Simulation summary

1. trigonal NaNiInF6 in P312, trigonal: r2SCAN+U formation energy per atom -2.69 eV atom⁻¹
2. monoclinic NaTiMoO4 in P2/m, monoclinic: r2SCAN+U formation energy per atom -2.52 eV atom⁻¹
3. orthorhombic Cr2MnB3 in Cmcm, orthorhombic: GGA-PBE formation energy per atom -0.51 eV atom⁻¹
4. orthorhombic LiGe2N3 in Cmc21, orthorhombic: GGA-PBE formation energy per atom -0.30 eV atom⁻¹
5. rhombohedral MnVO3 in R-3, rhombohedral: r²SCAN formation energy per atom -2.40 eV atom⁻¹
6. tetragonal Li2HgGeO4 in I-42m, tetragonal: r2SCANh formation energy per atom -1.68 eV atom⁻¹
7. V5B4S4 in C2/m: GGA-PBE formation energy per atom -0.85 eV atom⁻¹
8. scheelite-type calcium selenate: GGA-PBE formation energy per atom -1.63 eV atom⁻¹; vs observed: CaSeO4 (phase not stated): formation enthalpy = -265.25 kcal/mol (298 K)
9. hexagonal GdCoIr4 in P63/mmc, hexagonal: r²SCAN formation energy per atom -0.31 eV atom⁻¹
10. tetragonal lanthanum oxide chloride: HSE06 formation energy per atom -3.33 eV atom⁻¹; vs observed: formation enthalpy = -993.7 kJ/mol (powder, 298 K)
11. NaMgBi in F-43m: r²SCAN formation energy per atom -0.46 eV atom⁻¹
12. tetragonal Cs2SrH4 in I4/mmm, tetragonal: r²SCAN formation energy per atom -0.42 eV atom⁻¹
13. monoclinic Tl2MnFeS4 in C2, monoclinic: r²SCAN formation energy per atom -0.62 eV atom⁻¹
14. orthorhombic TlAuS2 in Pmmm, orthorhombic: r²SCAN formation energy per atom -0.23 eV atom⁻¹
15. EuSO4 in P21/m: r2SCAN+rVV10 formation energy per atom -2.38 eV atom⁻¹
16. trigonal Tl2SnSb2Te6 in P-3, trigonal: r2SCAN+rVV10 formation energy per atom -0.17 eV atom⁻¹
17. orthorhombic Ba2TaO3N in Pnma, orthorhombic: r²SCAN formation energy per atom -2.65 eV atom⁻¹
18. orthorhombic ScNiB2 in Pnma, orthorhombic: r²SCAN formation energy per atom -0.64 eV atom⁻¹
19. orthorhombic LaCoAl2 in Cmcm, orthorhombic: r²SCAN formation energy per atom -0.44 eV atom⁻¹
20. tetragonal WIr in P4/mmm, tetragonal: r²SCAN formation energy per atom -0.29 eV atom⁻¹
21. KTh2Se6 in Immm, no spin: r²SCAN formation energy per atom -1.70 eV atom⁻¹
22. trigonal Tl2Te (thallous telluride) in P-3m1, trigonal: r2SCAN+rVV10 formation energy per atom -0.32 eV atom⁻¹; vs observed: Tl2Te (C2/c): formation enthalpy = -92 kJ/mol (298 K)
23. EuMoO4 in I41/a: r²SCAN formation energy per atom -2.77 eV atom⁻¹
24. cubic Hg (quicksilver) in Pm-3n, cubic: GGA-PBE formation energy per atom -0.01 eV atom⁻¹